Computed values

GGA-PBEsol run on TiCrC2 (R-3m), +1.5% biaxial strain in the (11-20) plane finished: lattice constant c = 14.64 Å, mass density = 5.634 g/cc, mean distance to the closest neighbouring atom = 2.063 Å, minimum first-shell coordination distance d_min of C = 2.043 Å, longest center-to-vertex distance in the C coordination polyhedron = 2.143 Å, out-of-plane strain ε⊥ for the (11-20) orientation = -0.880 %
GGA-PBEsol run on C4 Si3 Ta1 (P3m1), -0.8% uniaxial strain along [11-20] finished: lattice constant c = 21.16 Å, mass density = 5.807 g/cc, mean distance to the closest neighbouring atom = 1.924 Å, minimum first-shell coordination distance d_min of Si = 1.889 Å, longest center-to-vertex distance in the Si coordination polyhedron = 1.918 Å, ⟨ε⊥⟩ = 0.153 %
GGA-PBE run on Co6 Li1 P4 (P-6m2), +3% biaxial strain in the (10-10) plane finished: lattice constant c = 3.430 Å, mass density = 6.285 g/cc, mean distance to the closest neighbouring atom = 2.261 Å, minimum first-shell coordination distance d_min of P = 2.161 Å, longest center-to-vertex distance in the P coordination polyhedron = 2.369 Å, out-of-plane strain ε⊥ for the (10-10) orientation = -2.031 %
GGA-PBEsol run on Al1 N2 Sc1 (R-3m), +1% biaxial strain in the (10-10) plane finished: lattice constant c = 14.83 Å, mass density = 4.198 g/cc, mean distance to the closest neighbouring atom = 2.102 Å, minimum first-shell coordination distance d_min of N = 2.072 Å, longest center-to-vertex distance in the N coordination polyhedron = 2.205 Å, out-of-plane strain ε⊥ for the (10-10) orientation = -0.506 %
GGA-PBE run on Al2 Co1 Cu1 (R3m), +1% biaxial strain in the (10-10) plane finished: lattice constant c = 24.94 Å, mass density = 5.394 g/cc, mean distance to the closest neighbouring atom = 2.509 Å, minimum first-shell coordination distance d_min of Al = 2.448 Å, longest center-to-vertex distance in the Al coordination polyhedron = 2.876 Å, out-of-plane strain ε⊥ for the (10-10) orientation = -1.046 %
GGA-PBEsol run on beta-trisilicon tetranitride, +3% biaxial strain in the (11-20) plane finished: lattice constant c = 2.998 Å, mass density = 3.062 g/cc, mean distance to the closest neighbouring atom = 1.750 Å, minimum first-shell coordination distance d_min of Si = 1.743 Å, longest center-to-vertex distance in the Si coordination polyhedron = 1.782 Å, out-of-plane strain ε⊥ for the (11-20) orientation = -2.221 % [expt.: unstrained Si3N4 (β (hP14), P63/m): a = 7.608, c = 2.911 Å; unstrained Si3N4 (β, P63/m): density = 3200 kg/m³]
GGA-PBEsol run on Cl6 Cs2 Sb1 (I41/amd), -1.5% biaxial strain in the (100) plane finished: lattice constant c = 20.32 Å, mass density = 3.675 g/cc, mean distance to the closest neighbouring atom = 2.752 Å, minimum first-shell coordination distance d_min of Cs = 3.563 Å, longest center-to-vertex distance in the Cs coordination polyhedron = 3.710 Å, out-of-plane strain ε⊥ for the (100) orientation = 1.289 % [expt.: unstrained Cl6 Cs2 Sb1 (I41/amd): a = 10.465, c = 21.009 Å (powder neutron diffraction)]
r²SCAN run on C1 In1 Sc1 Zr1 (P-6m2), -2% biaxial strain in the (10-10) plane finished: lattice constant c = 14.80 Å, mass density = 6.089 g/cc, mean distance to the closest neighbouring atom = 2.486 Å, minimum first-shell coordination distance d_min of Sc = 2.309 Å, longest center-to-vertex distance in the Sc coordination polyhedron = 2.352 Å, out-of-plane strain ε⊥ for the (10-10) orientation = 1.040 %